First-principles data

PbMgS2 [#166]
functional: GGA-PBEsol
volume: 21 Å³/atom

AuSrH3 [#221]
functional: PET-OMat-S (machine-learned potential)
remark: without LO-TO splitting
highest zone-center phonon frequency: 916 cm-1

IrCo [#6], -1% (010) biaxial strain
functional: GGA-PBE
density of states within about 0.2 eV of the Fermi level: 1.327 states/eV per atom
spin polarisation near the Fermi level: -12.93 %
largest spin moment on one atom: 1.642 μB
energy relative to the unstrained cell: 4.363 meV/atom
mean in-plane stress, positive in tension: -5.438 GPa

hexagonal La2O3 [P-3m1], +1.6% biaxial strain in the (0001) plane
functional: LDA
calculated band gap: 3.6 eV
expt.: unstrained La2O3 (P-3m1): band gap 6.0 eV (approximate)

Li4BaSe2I2 [P4/mmm]
functional: PBE+D3
elastic constant C13: 13.03 GPa
elastic constant C33: 32.50 GPa
elastic constant C44: 5.17 GPa
Poisson's ratio (Hill average): 0.313
longitudinal speed of sound in a polycrystal: 3.196 km/s
transverse speed of sound in a polycrystal: 1.667 km/s

Cd2Zn8S8TeSe [#6], -1.5% [100] uniaxial strain
functional: GGA-PBEsol
calculated band gap: 0.6 eV

cesium copper tribromide [#20], -0.5% (010) biaxial strain
functional: GGA-PBEsol
volume: 29 Å³/atom
expt.: unstrained CsCuBr3 (C2221): volume 30.98 Å³/atom (diffraction)

Ba2ZrTiO6 [#25], uniaxially strained by +1.6% along [100], zero transverse strain
functional: GGA-PBEsol
remark: doubtful
hole mass (harmonic mean over directions): 1.232 m_e

PbTi2SnO6 [#123], 3 GPa
functional: GGA-PBEsol
remark: doubtful
mean electron effective mass: 0.64 m_e

rock-salt SrS [Fm-3m]
functional: rSCAN
remark: without LO-TO splitting
highest zone-center phonon frequency: 187 cm-1
expt.: zone-centre TO phonon 185 cm⁻¹

Y4InN5 [R-3m]
functional: LAK
calculated band gap: 1.3 eV

BaSrHf2O6 [#123]
functional: SCAN
remark: doubtful
hole mass (harmonic mean over directions): 1.283 m_e

GeTi3O8 [#149], -4.5% [0001] uniaxial strain
functional: rigid-ion Morse (force field)
volume: 22 Å³/atom

CdZn5Te6 [P3m1]
functional: r²SCAN+rVV10
volume: 29 Å³/atom

NbWMoS6 [#8], +3% (010) biaxial strain
functional: r²SCAN+D3(BJ)
density of states within about 0.2 eV of the Fermi level: 0.292 states/eV per atom
energy relative to the unstrained cell: 12.71 meV/atom
mean in-plane stress, positive in tension: 3.716 GPa

Mn2ZnS3 [#71], uniaxially strained by +4.5% along [001], zero transverse strain
functional: GGA-PBEsol
remark: not the ground state
mean distance to the nearest neighbour: 2.488 Å
shortest distance from S to its first shell of neighbours: 2.488 Å
longest distance from S to its first shell of neighbours: 2.554 Å

AlB5P6 [#38]
functional: r²SCAN
density of states within about 0.4 eV of the Fermi level: 0.051 states/eV per atom

aluminum fluoride [#221], +1.5% [001] uniaxial strain
functional: GW (G0W0@LDA)
calculated smallest direct gap: 13.21 eV
expt.: unstrained AlF3 (R-3c): band gap 11.0 eV (approximate value)

SnGe3Se3Te [#6], -4.5% equibiaxial strain in (001), other strain components zero
functional: LDA
calculated band gap: 0.0 eV

indium suboxide [#224]
functional: GGA-PBEsol
density of states within about 0.2 eV of the Fermi level: 0.509 states/eV per atom
elastic constant C11: 75.48 GPa
elastic constant C12: 47.91 GPa
elastic constant C44: -8.54 GPa

Zr2TiNiSi4 [#6], -2% [010] uniaxial strain
functional: PW91
density of states within about 0.2 eV of the Fermi level: 0.524 states/eV per atom

BiTe3 [R3m]
functional: PBE+D4
volume: 32 Å³/atom

GeBiSbTe4, sheet, in-plane εxx = εyy = -0.5%
functional: GGA-PBEsol
remark: doubtful
ionization energy: 5.1 eV

WGePbO6 [#3]
functional: PET-OMAD-S (machine-learned potential)
volume: 21 Å³/atom

Hf2CO2 [#119], 3 GPa
functional: PET-MAD-S 1.6+D3(BJ) (machine-learned potential)
volume: 14 Å³/atom

Ga4NPAs2 [#160]
functional: GGA-PBEsol
volume: 19 Å³/atom

Sr2ZrSnO6 [#124]
functional: GGA-PBEsol
formation energy: -2.9 eV/atom

PbGeSi14 [#111], -1% (100) biaxial strain
functional: GGA-PBEsol
volume: 21 Å³/atom

ZrWMo2N4 [#10], -1% (010) biaxial strain
functional: GGA-PBEsol
density of states within about 0.2 eV of the Fermi level: 0.436 states/eV per atom
energy relative to the unstrained cell: 4.692 meV/atom
mean in-plane stress, positive in tension: -7.002 GPa

Si5C3 [#215]
functional: GGA-PBE
lowest optical phonon at the zone centre (negative if imaginary): 245.4 cm⁻¹

tetradymite-type Sb2SeTe2, +1.6% (0001) biaxial strain
functional: rev-vdW-DF2
energy relative to the unstrained cell: 3.545 meV/atom
mean in-plane stress, positive in tension: 1.089 GPa

B2 AlRu
functional: GGA-PBE
density: 7.845 g/cm³
mean distance to the nearest neighbour: 2.601 Å
lattice constant a: 3.004 Å
mean distance from the Ru site to its 8 nearest neighbours: 2.601 Å
expt.: density 7.95 g/cm³ (B2), a = 2.992 Å (diffraction)